crystal; symmetry; method; remark; result; expt.
V₂TiO₄; Pnma; r2SCAN+U; -; "largest atomic moment 2.17 μB; magnetisation 0.00 T; lead of parallel spins over the best other order -64 meV per magnetic atom"; -
Ni₂ZnGeO₅; C2; r2SCAN+U; -; "largest atomic moment 1.68 μB; magnetisation 0.07 T; lead of parallel spins over the best other order -57 meV per magnetic atom"; -
Ti2TcO6; Pbcn; DFT (r2SCAN); -; "largest atomic moment 1.62 μB; magnetisation 0.00 T; lead of parallel spins over the best other order -37 meV per magnetic atom"; -
RhGaFeCuO₅; P3m1; r2SCAN+U+rVV10; -; "largest atomic moment 3.65 μB; magnetisation 0.00 T; lead of parallel spins over the best other order -315 meV per magnetic atom"; -
SnCo; P6₃/mmc; DFT (r2SCAN); the magnetic order is undecided; "largest atomic moment 1.35 μB; magnetisation 0.00 T; size of the spin polarisation at Fermi level 0.00 %; lead of parallel spins over the best other order -3.3 meV per magnetic atom"; -
V₃Ti₂S₆; R3̄; DFT (r2SCAN); -; "largest atomic moment 2.09 μB; magnetisation 0.00 T; lead of parallel spins over the best other order -136 meV per magnetic atom"; -
Ru₄Co₃KO₁₂; P1̄; DFT (r2SCAN); the magnetic order is undecided; "largest atomic moment 2.51 μB; magnetisation 0.20 T; size of the spin polarisation at Fermi level 100 %; lead of parallel spins over the best other order -16 meV per magnetic atom"; -
Mo₂FeO₄; I4₁/amd; r2SCAN+U; the magnetic order is undecided; "largest atomic moment 3.37 μB; magnetisation 0.00 T"; -
NiGa2ZrN4; Cm; DFT (r2SCAN); the magnetic order is undecided; "largest atomic moment 1.47 μB; magnetisation 0.13 T; size of the spin polarisation at Fermi level 21 %; lead of parallel spins over the best other order 0.0 meV per magnetic atom"; -
Al₂NiFe; P4/mmm; DFT (r2SCAN); -; "largest atomic moment 1.75 μB; magnetisation 0.00 T; size of the spin polarisation at Fermi level 0.00 %; lead of parallel spins over the best other order -75 meV per magnetic atom"; -
TiCr₂AlN₄; P4/mmm; DFT (r2SCAN); -; "largest atomic moment 2.22 μB; magnetisation 0.00 T; size of the spin polarisation at Fermi level 0.00 %; lead of parallel spins over the best other order -20 meV per magnetic atom"; -
TiYO₃; R3̄; r2SCAN+U; -; "largest atomic moment 0.70 μB; magnetisation 0.00 T; lead of parallel spins over the best other order -1 meV per magnetic atom"; "TiYO3 (Pnma): ordered moment 0.753 μB (for Ti, 2 K, neutron powder diffraction); TiYO3 (phase not stated): saturation moment per atom 0.168 μB (4.2 K, b and c are easy axes, magnetization)"
Cu₅O₄F; P2₁/m; r2SCAN+rVV10; -; "largest atomic moment 0.61 μB; magnetisation 0.00 T; size of the spin polarisation at Fermi level 0.00 %; lead of parallel spins over the best other order -36 meV per magnetic atom"; -
Tc₃Mo₂La₅SrLiO₁₈; P1; hybrid DFT (HSE06); -; "largest atomic moment 1.64 μB; magnetisation 0.09 T; lead of parallel spins over the best other order -193 meV per magnetic atom"; -
MoCoPt2; Pmma; DFT (r2SCAN); the magnetic order is undecided; "largest atomic moment 2.10 μB; magnetisation 0.00 T; size of the spin polarisation at Fermi level 0.00 %; lead of parallel spins over the best other order -1 meV per magnetic atom"; -
AlFeCu₂O₅; P2/c; r2SCAN+U; -; "largest atomic moment 3.89 μB; magnetisation 0.00 T; lead of parallel spins over the best other order -87 meV per magnetic atom"; -
Ti5Co8Rh2In5; R-3m; DFT (r2SCAN); -; "largest atomic moment 1.34 μB; magnetisation 0.26 T; size of the spin polarisation at Fermi level 59 %"; -
HfCuO₃; P1̄; DFT (r2SCAN); -; "largest atomic moment 0.61 μB; lead of parallel spins over the best other order -40 meV per magnetic atom"; -
Sc3Ge2; Pmma; DFT (r2SCAN); the magnetic order is undecided; "largest atomic moment 0.06 μB; magnetisation 0.01 T; size of the spin polarisation at Fermi level 0.00 %; lead of parallel spins over the best other order 0.0 meV per magnetic atom"; -
SnZnCuCrVMg; C2/m; DFT (r2SCAN); -; largest atomic moment 3.44 μB; -
Sn₂ZnV₂; P3m1; DFT (r2SCAN); -; "largest atomic moment 1.75 μB; magnetisation 0.10 T; size of the spin polarisation at Fermi level 8 %; lead of parallel spins over the best other order -86 meV per magnetic atom"; -
MnNiMgO₄; C2/c; r2SCAN+U; -; "largest atomic moment 2.66 μB; magnetisation 0.00 T; lead of parallel spins over the best other order -28 meV per magnetic atom"; -
Fe4Ir; I4/mmm; DFT (r2SCAN); -; "largest atomic moment 3.10 μB; magnetisation 2.27 T; size of the spin polarisation at Fermi level 31 %; lead of parallel spins over the best other order 42 meV per magnetic atom"; -
CoB; P-6m2; DFT (r2SCAN); -; "largest atomic moment 0.40 μB; magnetisation 0.00 T; size of the spin polarisation at Fermi level 0.00 %; lead of parallel spins over the best other order -13.1 meV per magnetic atom"; -
NiBi₃O₆; P1̄; r2SCAN+U+rVV10; the magnetic order is undecided; "largest atomic moment 1.69 μB; magnetisation 0.05 T; lead of parallel spins over the best other order -1 meV per magnetic atom"; -
Ti₃O₅; Cmc2₁; r2SCAN+U; -; "largest atomic moment 0.66 μB; magnetisation 0.00 T; lead of parallel spins over the best other order -6 meV per magnetic atom"; -
In₃O₅; Cmcm; DFT (r2SCAN); -; "largest atomic moment 0.42 μB; magnetisation 0.00 T; lead of parallel spins over the best other order -1 meV per magnetic atom"; -
AuV3O6; P21; r2SCAN+U; the magnetic order is undecided; "largest atomic moment 0.94 μB; magnetisation 0.28 T; size of the spin polarisation at Fermi level 78 %; lead of parallel spins over the best other order 0.0 meV per magnetic atom"; -
Cu29MgO24(AsO4)4; P-1; DFT (r2SCAN); the magnetic order is undecided; "largest atomic moment 0.68 μB; magnetisation 0.01 T; lead of parallel spins over the best other order -47 meV per magnetic atom"; -
FeMn₃Ge₃; P4/nmm; DFT (r2SCAN); -; "largest atomic moment 3.52 μB; magnetisation 0.71 T; size of the spin polarisation at Fermi level 50 %; lead of parallel spins over the best other order -6 meV per magnetic atom"; -
ScNbSe4; P1; r2SCAN+rVV10; the magnetic order is undecided; "largest atomic moment 0.55 μB; magnetisation 0.03 T; size of the spin polarisation at Fermi level 10 %"; -
HfFeNiO₅; P2₁/c; r2SCAN+U; -; "largest atomic moment 3.92 μB; lead of parallel spins over the best other order -50 meV per magnetic atom"; -